CoGaGe, (110) surface slab, about 10 Å thick (on the ordered crystal's own axes)
functional: DFT-PBEsol
lattice constant a: 3.940 Å
lattice constant b: 5.572 Å
mean distance to the nearest neighbour: 2.388 Å
height between the outermost atoms: 7.911 Å

trigonal Zr3Ti3NiSb2 in #157
functional: DFT-r2SCAN
lattice constant a: 7.402 Å
lattice constant c: 3.683 Å

trigonal NbTi5C6 in #164, W replacing Ti (W_Ti) (site 1 of 3), 1 in 20
functional: DFT-r2SCAN
lattice constant a: 3.081 Å
lattice constant c: 15.08 Å
mean distance from the doped site to its 6 nearest neighbours: 2.158 Å
change in volume per atom: -0.067 %

Ti8AlSb2 in C2/m
functional: DFT-PBEsol
lattice constant a: 14.48 Å
lattice constant b: 4.121 Å
lattice constant c: 6.897 Å
density: 5.720 g/cm³
mean distance to the nearest neighbour: 2.748 Å
β of the conventional cell: 112.8 °

CsF2, (001) surface slab, about 11 Å thick
functional: DFT-PBEsol
lattice constant a: 4.151 Å
mean distance to the nearest neighbour: 2.223 Å
height between the outermost atoms: 8.823 Å

SnGe4Si7 in Cm, In substituting for Ge (site 3 of 4), 1 in 12
functional: DFT-r2SCAN
lattice constant a: 14.80 Å
lattice constant b: 3.952 Å
lattice constant c: 9.508 Å
mean distance from the doped site to its 4 nearest neighbours: 2.534 Å
change in volume per atom: 1.322 %

hexagonal NbCrGaC in #186, Si replacing C (Si_C), 1 in 8
functional: DFT-r2SCAN
lattice constant a: 3.100 Å
lattice constant c: 12.63 Å
mean distance from the doped site to its 6 nearest neighbours: 2.405 Å
change in volume per atom: 3.131 %

BaZnCO3F2 in P63/m, B substituting for C, 16.7% B
functional: DFT-HSE06
lattice constant a: 4.879 Å
lattice constant c: 9.965 Å
mean distance from the doped site to its 3 nearest neighbours: 1.347 Å
change in volume per atom: 0.328 %

trigonal Hf2ZrSe2Te4 in #156, P replacing Se (P_Se) (next to 3 Zr), 1 in 8
functional: r2SCAN+D3(BJ)
lattice constant a: 3.892 Å
lattice constant c: 19.75 Å
mean distance from the doped site to its 3 nearest neighbours: 2.541 Å
change in volume per atom: -0.845 %

Hf3Nb4C2N5 in Cm
functional: DFT-r2SCAN
lattice constant a: 13.94 Å
lattice constant b: 3.158 Å
lattice constant c: 7.851 Å

AgCuAsO4 in I-4, Cd substituting for Ag, 1 in 4
functional: DFT-r2SCAN
lattice constant a: 5.609 Å
lattice constant c: 6.159 Å
mean distance from the doped site to its 4 nearest neighbours: 2.266 Å
change in volume per atom: 2.367 %

cubic niobium carbide, Rh replacing Nb (Rh_Nb), 1 in 27
functional: DFT-r2SCAN
lattice constant a: 4.479 Å
mean distance from the doped site to its 6 nearest neighbours: 2.237 Å
change in volume per atom: -0.218 %

monoclinic RbHgF2Br in #11
functional: DFT-r2SCAN
lattice constant a: 6.619 Å
lattice constant b: 4.774 Å
lattice constant c: 8.218 Å
density: 5.199 g/cm³
mean distance to the nearest neighbour: 2.343 Å
β of the conventional cell: 96.55 °

mcbirneyite (copper(II) orthovanadate)
functional: DFT-r2SCAN
lattice constant a: 5.077 Å
lattice constant b: 5.432 Å
lattice constant c: 6.493 Å
density: 4.494 g/cm³
mean distance to the nearest neighbour: 1.757 Å
shortest distance between two atoms: 1.663 Å
experiment: a = 5.185, b = 5.345, c = 6.51 Å (triclinic, powder XRD, on the paper's own axes), density = 4.5 g/cm³ (mcbirneyite, calculated from X-ray cell)

chalcopyrite copper aluminum diselenide, Zn replacing Cu (Zn_Cu), 1 in 10
functional: DFT-r2SCAN
lattice constant a: 5.626 Å
lattice constant c: 11.11 Å
mean distance from the doped site to its 4 nearest neighbours: 2.492 Å
change in volume per atom: 1.675 %

cubic SrCaAgBi in #216, Cd replacing Ag (Cd_Ag), 1 in 8
functional: DFT-r2SCAN
lattice constant a: 7.859 Å
mean distance from the doped site to its 8 nearest neighbours: 3.461 Å
change in volume per atom: 0.657 %